HfLiAu₃Hg in Cm, monoclinic | HSE06 | calculated band-gap energy 0.00 eV
Na2UO4 in Pbam, (100) surface, 5.7 Å film | PBEsol | calculated band-gap energy 2.07 eV
CaSn₂Te₃ in Immm, orthorhombic, (0 1 0)-oriented surface, 9.4 Å film | HSE06 | calculated band-gap energy 0.98 eV
K₂Rb₃AuO₂Te in Pmm2, orthorhombic | r2SCANh | calculated band-gap energy 2.12 eV
Hf2NiCu3Ga2 in P3m1, (11-20) surface, 10.3 Å film | HSE06 | calculated band-gap energy 0.00 eV
Mg₆ZnIn₂ in P-62m, hexagonal, (10-10)-oriented surface, 7.0 Å film | mBEEF | calculated band-gap energy 0.00 eV
SrBe₂N₂ in I4/mcm, tetragonal, (1 0 0)-oriented surface, 11.2 Å film | TASK | calculated band-gap energy 3.25 eV
Fr4HgAs2 in C2/m | r2SCAN | calculated band-gap energy 0.49 eV
TiFe2Si in Fm-3m | HSE03 | calculated band-gap energy 1.74 eV; vs experiment: TiFe2Si (full Heusler L2_1, Fm-3m): band gap = 0.4 eV (film, 300 K, optical absorption)
simple hexagonal graphite (carbon) | HSE06 | calculated band-gap energy 0.00 eV; vs experiment: C (diamond, Fd-3m): band gap = 5.33 eV (298 K)
zinc perrhenate in P-3m1, trigonal, two-dimensional crystal, 1 layer | HSE06+D3(BJ) | calculated band-gap energy 5.58 eV
Hf4GaSnN2 in P-6m2 | HSE12s | calculated band-gap energy 0.00 eV